Calculated properties

[LDA] TaMoSi2C4 (P3m1) (remark: doubtful: it includes the strain energy of another functional's geometry): enthalpy of formation = 0.10 eV per atom
[rSCAN] Cl4FFeK2 (P4/mmm) (remark: not the ground state): enthalpy of formation = -1.95 eV per atom
[HSE06+D3(BJ)] CS2 (Pbcn) (remark: doubtful: it includes the strain energy of another functional's geometry): enthalpy of formation = 0.26 eV per atom
[MS-B86bl] Ba2BiFeO6 (Fm-3m) (remark: not the ground state): enthalpy of formation = -1.77 eV per atom
[r2SCAN+D3(BJ)] S4Te2VZr2 (Cm): enthalpy of formation = -1.32 eV per atom
[HSE] InSeTl (C2/m) (remark: doubtful: it includes the strain energy of another functional's geometry): enthalpy of formation = -0.38 eV per atom
[HSE] Ni2AgCu5 (C2/m) (remark: doubtful: it includes the strain energy of another functional's geometry): enthalpy of formation = 0.07 eV per atom
[r²SCAN] Ge4NiTi (F222): enthalpy of formation = 0.00 eV per atom
[GGA-PBEsol] FePt (Pm-3m) (remark: not the ground state): enthalpy of formation = 0.00 eV per atom; vs experiment: FePt (P4/mmm): formation enthalpy -45.9 kJ/mol (give or take 0.02)
[revTPSS] Mg6Mo (Fm-3m): enthalpy of formation = 0.30 eV per atom
[r²SCAN] Ba2Ni3PtP8 (P-4m2): enthalpy of formation = -0.77 eV per atom
[MACE-MPA-0 (machine-learned potential)] Co4NiS8V (R3m): enthalpy of formation = -0.51 eV per atom
[TM] Au2CoInSn (P3m1), ferromagnetic configuration: enthalpy of formation = -0.02 eV per atom
[PET-OMAD-S (machine-learned potential)] Al5Ga3N6Sb2 (Cm): enthalpy of formation = -0.46 eV per atom
[GGA-PBEsol] CoLa (Cmcm): enthalpy of formation = -0.06 eV per atom
[r²SCAN] AgCo4Ti5 (P4/mmm) (remark: doubtful): enthalpy of formation = -0.31 eV per atom
[rev-vdW-DF2] As2S2Se (R-3m): enthalpy of formation = -0.15 eV per atom
[HSE] BaNiS3 (P63/mmc) (remark: doubtful: it includes the strain energy of another functional's geometry): enthalpy of formation = -1.00 eV per atom
[MS-PBEl] CGeSi8 (R3m) (remark: doubtful: it includes the strain energy of another functional's geometry): enthalpy of formation = 0.21 eV per atom
[HSE] Co2NiSn (P4/mmm): enthalpy of formation = -0.12 eV per atom
[rVV10] TiReS3Se (R3m): enthalpy of formation = -0.78 eV per atom
[rMS-RPBEl] PSc3Te2 (C2/c) (remark: doubtful: it includes the strain energy of another functional's geometry): enthalpy of formation = -1.30 eV per atom
[r²SCAN] Sn3Pb4SeTe6 (C2/m): enthalpy of formation = -0.41 eV per atom
[SevenNet-l3i5 (machine-learned potential)] Ba2GeS3 (C2/c): enthalpy of formation = -1.44 eV per atom
[SevenNet-0 (machine-learned potential)] EuCo4P3 (P4/mmm): enthalpy of formation = -0.80 eV per atom
[PET-OMat-S (machine-learned potential)] Ir2In5 (C2/c): enthalpy of formation = -0.15 eV per atom
[WC] IrMo3Ta4 (Pmmm) (remark: doubtful: it includes the strain energy of another functional's geometry): enthalpy of formation = -0.31 eV per atom
[rVV10] NbPdTaTe6 (Cm): enthalpy of formation = -0.30 eV per atom
[MACE-MPA-0 (machine-learned potential)] CaFe4Ge4La (P4/mmm) (remark: doubtful: it relaxed to a cell whose proportions differ from the given one's by over 8%): enthalpy of formation = -0.37 eV per atom
[vdW-DF-cx] O4OsRb4 (C2/m) (remark: doubtful: it includes the strain energy of another functional's geometry): enthalpy of formation = -1.47 eV per atom
[r²SCAN] HLaSe (P-6m2): enthalpy of formation = -1.75 eV per atom
[GGA-PBEsol] MoPtSnTe6 (Cm): enthalpy of formation = -0.16 eV per atom